Crystal	Space group	Method	Volume [A^3/atom]	measured
LiNb(PO4)2	C2/m	DFT (r2SCAN)	17	-
intermetallic La3MgIr8	R3m	DFT (r2SCAN)	18	-
Sr2ScVO6 (strontium scandium vanadium oxide)	Fm-3m	DFT (r2SCAN)	12	-
intermetallic LaMg2	P63/mmc	DFT (r2SCAN)	28	LaMg2 (Fd-3m): volume 28.49 Å³/atom (295 K, diffraction)
FePt5	Amm2	DFT (r2SCAN)	15	-
intermetallic Sc4PdCu2In	R-3m	DFT (r2SCAN)	19	-
ThPu4H10 (thorium plutonium hydride)	I4/mmm	DFT (r2SCAN)	13	-
CuAm2(SO4)2(TeO3)2	P-1	r2SCAN+U	14	-
MnVO4	C2/m	r2SCAN+U	12	-
LaScTe3	Pnma	r2SCAN+rVV10	32	-
intermetallic VPd12Cu3	P4/mmm	DFT (r2SCAN)	14	-
Ag2PbGeSe4	I222	r2SCAN+rVV10	25	-
AgTi3Te6 (silver titanium telluride)	R-3	r2SCAN+rVV10	27	-
K2NaAgF6 (potassium sodium silver fluoride)	Fm-3m	DFT (r2SCAN)	15	-
Pd2MnSi (palladium manganese silicide)	Cmcm	DFT (r2SCAN)	15	-
CaMg14ZnO16 (calcium magnesium zinc oxide)	Pmmm	DFT (r2SCAN)	10	-
intermetallic SrZrBi3	Pbcm	r2SCAN+rVV10	32	-
BaNi2Al5	Immm	DFT (r2SCAN)	18	-
PdGe14Si17	Pm	DFT (r2SCAN)	21	-
intermetallic Ba6PtCu	P-31c	DFT (r2SCAN)	51	-
intermetallic La3Ga2Al3	Cmcm	DFT (r2SCAN)	26	-
PrPmO2S	P3m1	DFT (r2SCAN)	19	-
intermetallic Sr8RhCu2	C2/m	r2SCAN+rVV10	42	-
intermetallic ScNi5Al7	Imm2	DFT (r2SCAN)	13	-